Li2AlO(BO3) (P21/c): theory against experiment

Volume. Experiment gives 10.18 Å³/atom (293 K, diffraction). Calculations give 10.13 Å³/atom with r2SCAN.